Simulation summary

We ran AM05 on cubic Ge1 Te1 in #216 and found that its density of states within about 0.2 eV of the Fermi energy is 0.169 states/eV per atom and its average vF is 3.222 10⁵ m/s.
When monoclinic Pt1 Si4 Ta3 in #6 (+2% biaxial strain in the (001) plane) is calculated with r²SCAN, the average volume per atom is 15.4 A^3/atom.
When tetragonal PbTiO₃ (-0.8% biaxial strain in the (001) plane) is calculated with PBE (remark: doubtful: it relaxed to a cell whose proportions differ from the given one's by over 8%), the average volume per atom is 14.1 A^3/atom. Experimentally, unstrained PbTiO3 (P4mm) has a volume of 12.66 Å³/atom (90 K, diffraction).
We ran PBE+D3(BJ) on trigonal Mo2 Se3 Te1 in #156 (-1.5% biaxial strain in the (0001) plane) and found that its direction-averaged hole mass mh (harmonic mean) is 1.477 m0, its strain-induced change in total energy is 6.158 meV per atom and its average in-plane stress (tensile positive) is -3.247 GPa.
We ran r2SCAN+D3(BJ) on tetragonal Cs2 I3 Rb1 in #139 and found that its effective mass of electrons is 0.35 m0.
When trigonal La1 O3 Y1 in #156 (-0.5% biaxial strain in the (10-10) plane) is calculated with PBEsol, the lattice parameter c is 5.882 Å, the ρ is 6.286 g/cc, the mean nearest-neighbour distance is 2.304 Å, the smallest first-neighbour distance of oxygen is 2.199 Å, the distance from oxygen to the furthest atom in its first coordination sphere is 3.090 Å and the strain component in the direction normal to (101̄0) is 0.646 %.
We ran PET-OMAD-S (machine-learned potential) on orthorhombic Ag6 Al1 Sb1 in #25 and found that its E_f is -0.02 eV/atom.
We ran LDA on trigonal C6 Ge1 Si5 in #156 and found that its average volume per atom is 10.5 A^3/atom.